Calculated properties

v2-sregTM run on FeC₂ (Pnnm), in the FeN₂ lattice finished: DOS within ~0.4 eV of EF = 0.553 states/eV per atom, spin polarisation in the vicinity of the Fermi level = -41.16 %, largest atomic spin magnetic moment = 0.814 μB
DFT-LDA run on VNi (Pm-3m) (remark: doubtful; without LO-TO splitting) finished: maximum zone-center phonon frequency (no LO-TO splitting) = 148 cm⁻¹
GW (G₀W₀@PBE) run on GaAl₂P₃ (P3m1), uniaxial strain ∥ [0001]: +3% finished: computed band gap = 2.05 eV
DFT (PBEsol) run on HgZn₅S₄Te₂ (R3) finished: cell volume per atom = 22.9 Å³/atom
vdW-DF run on AlGeSi₆ (R3) (remark: doubtful: it includes the strain energy of another functional's geometry) finished: formation energy per atom = 0.24 eV per atom
PET-OMAD-S (machine-learned potential) run on BaZrP2 (R-3m) (remark: without LO-TO splitting) finished: maximum zone-center phonon frequency (no LO-TO splitting) = 301 cm⁻¹
r2SCAN meta-GGA run on MgMnNi₄Au₂N₂ (I4/mmm) (remark: not the ground state) finished: DOS within ~0.2 eV of EF = 0.479 states/eV per atom, spin polarisation in the vicinity of the Fermi level = -3.62 %, largest atomic spin magnetic moment = 3.228 μB
HSE06+BSE run on BaAg₂TiF₈ (P2/m), at 2 gigapascals finished: EB of the lowest-lying direct exciton = 1.336 eV, energy of the lowest optically active exciton = 2.431 eV
HSE06 hybrid DFT run on Cs₃AsS₃ (R3m) finished: computed band gap = 3.16 eV
HSE06 hybrid DFT run on NaBeAs (P4/nmm) finished: cell volume per atom = 17.2 Å³/atom; vs measured: NaBeAs (P63/mmc): volume 18.85 Å³/atom (diffraction)
MACE-MPA-0 (machine-learned potential) run on RuCu₂Al₄ (I4/mmm) (remark: without LO-TO splitting) finished: maximum zone-center phonon frequency (no LO-TO splitting) = 369 cm⁻¹
r2SCAN meta-GGA run on MgLaScPt₂ (F222) finished: DOS within ~0.4 eV of EF = 0.696 states/eV per atom
PET-OMat-S (machine-learned potential) run on VW2 (C2/m) finished: formation energy per atom = -0.09 eV per atom
r2SCAN+rVV10 run on TiMo3S5Se3 (P3m1) (remark: without LO-TO splitting) finished: maximum zone-center phonon frequency (no LO-TO splitting) = 412 cm⁻¹
r2SCAN meta-GGA run on Ag₃VS₂Te₂ (Cmm2) (remark: doubtful) finished: electron effective mass m* = 3.35 m_e
PET-OMat-S (machine-learned potential) run on Cu2Ag (Fd-3m) finished: bulk elastic modulus = 114 GPa
DFT (PBEsol) run on cubic BAs (F-43m), uniaxial strain ∥ [001]: -3% finished: energy relative to the unstrained structure = 9.465 meV atom⁻¹, uniaxial tensile stress (negative in compression) = -7.257 GPa
DFT-LDA run on CsLiTeCl₆ (P312) finished: formation energy per atom = -1.40 eV per atom
r2SCAN meta-GGA run on PdInSn (F-43m) finished: DOS within ~0.2 eV of EF = 0.332 states/eV per atom, average Fermi velocity = 10.84 10⁵ m/s
DFT (PBEsol) run on FeIr₃Al₂ (P-3m1) finished: net spin moment = 0.69 μ_B/atom
r2SCAN meta-GGA run on LaMn₂Ge₂N (Cmmm) finished: formation energy per atom = -0.67 eV per atom
mBEEF run on Ti₆HfNb₂In₃ (Cmmm) finished: DOS within ~0.4 eV of EF = 1.120 states/eV per atom
HSE06 hybrid DFT run on BaIrRhO₆ (P312), +1% uniaxial deformation along [0001], cell otherwise fixed (remark: without LO-TO splitting) finished: maximum zone-center phonon frequency (no LO-TO splitting) = 722 cm⁻¹
DFT-LDA run on Co₂AlGe₂ (P-3m1) finished: formation energy per atom = -0.38 eV per atom